rSCAN gives HfZr2Ba3O9 (space group P-3m1) an average volume per atom of 14.7 A^3/atom.
PBE+D3 gives Ga4TeSe2S (space group R3m) (+1.2% biaxial strain in the (0001) plane) a CBM effective mass of 0.10 m_e.
DFT-LDA gives SnCd2GeO6 (space group R3) (+0.8% biaxial strain parallel to (0001)) a theoretical bandgap energy of 0.78 eV.
HSE06@PBE predicts that Ga5InN6 (space group Cm) has a theoretical minimum direct energy gap of 2.483 eV.
MACE-MPA-0 (machine-learned potential) gives BiNbNa2O6 (space group R3) an E_f of -1.93 eV/atom.
Experimentally, TaS2 (P63/mmc) has a plasma energy of 2.98 eV (single crystal, in the basal plane, in-plane reflectivity) and a plasma energy of 2.98 eV (roughly, in the basal plane, from the integrated optical conductivity, on a single crystal). PBE+D3(BJ) gives 6R-tantalum disulfide (space group R3m) (relaxed from R3m polymorph 2) a near-Fermi-level density of states (DOS, window half-width ≈ 0.2 eV) of 0.536 states/eV per atom, a directionally averaged bare plasma frequency of 3.495 eV, a ħω_p,ab of 4.250 eV, a Drude plasma energy ħω_p along the c axis of 0.721 eV, a (ρλ)_avg over directions of 17.20 10⁻¹⁶ Ω m² and a bulk resistivity × MFP, basal plane of 11.63 10⁻¹⁶ Ω m².
SevenNet-l3i5 (machine-learned potential) predicts that Zn5Hg2S6Te (space group R3m) (-1% biaxial strain parallel to (0001)) has an elastic strain energy of 1.433 meV/atom and a mean in-plane stress σ∥ (positive = tensile) of -0.993 GPa.
Experiment gives unstrained SrRuO3 (orthorhombic) a saturation moment per atom of 0.28 μB (low temperature). GGA-PBEsol predicts that SRO (space group Imma) (-1.5% biaxial strain parallel to (001)) has a net magnetization of 0.35 μ_B/atom.
HSE06 hybrid DFT predicts that a sheet of TiSnTeSSe2 (remark: doubtful: the step to a band edge, which was taken from another method's bands, may not hold here) has a valence band maximum below the vacuum level of 5.89 eV.
MACE-MPA-0+D3(BJ) (machine-learned potential) predicts that Sn3GeO8 (space group Cmmm) (remark: without LO-TO splitting) has a maximum zone-center phonon frequency (no LO-TO splitting) of 743 cm^-1.
GGA-PBEsol predicts that V4SrCs2O12 (space group P4/mmm) (under 3 GPa) has a dilatation ΔV/V of -4.858 %.
GFN1-xTB (tight binding) predicts that GeSi3 (space group R3m) has an average volume per atom of 22.5 A^3/atom.
GGA-PBEsol gives Bi2VCr (space group P-3m1) (+1.6% biaxial strain parallel to (0001)) an average volume per atom of 22.0 A^3/atom.
When PtHfSi (Pnma) is measured, a = 6.549, b = 3.883, c = 7.506 Å (diffraction, on the paper's own axes). GGA-PBE gives PtHfSi (space group Pnma) a mass density of 13.70 g/cc, an average nearest-neighbor distance of 2.568 Å, a unit-cell parameter a of 6.588 Å, a cell length b of 3.908 Å, a cell parameter along the c axis of 7.566 Å and an average Hf-site bond length (15 nearest neighbors) of 3.048 Å.
r²SCAN+D3(BJ) gives beta-bismuth monoiodide (space group C2/m) a shortest Bi nearest-neighbor distance of 3.029 Å.
PBE0@PBE predicts that AlGa5As6 (space group Cm) has a theoretical minimum direct energy gap of 1.877 eV.
PET-OMAD-S (machine-learned potential) predicts that antifluorite magnesium germanide (space group Fm-3m) (under 2 GPa) has an average volume per atom of 20.7 A^3/atom.
PBE+rVV10L gives an isolated sheet of Ti3ZrS8 a theoretical bandgap energy of 0.22 eV.
PET-OMat-S+D3(BJ) (machine-learned potential) gives SiSSe (space group P3m1) a bulk modulus K of 51 GPa.
PBE+U predicts that Sr2RuFeO6 (space group I4/mmm) has an average volume per atom of 12.4 A^3/atom.
GGA-PBEsol gives PtRu9 (space group P-6m2) (under 4.5 GPa) a near-Fermi-level density of states (DOS, window half-width ≈ 0.2 eV) of 0.836 states/eV per atom.
HSE06 hybrid DFT gives GeSc2SeTe3 (space group Imm2) (under 1 GPa) a theoretical minimum direct energy gap of 0.850 eV.
GGA-PBE predicts that an isolated sheet of MoSeTe (in-plane strain: +1.2%, biaxial) has a lowest zone-center optical phonon frequency (negative if imaginary) of 132.5 cm^-1.
GGA-PBEsol gives Ti3Sr2BaO9 (space group Cmmm) (remark: doubtful) a direction-averaged hole mass mh (harmonic mean) of 1.101 m_e.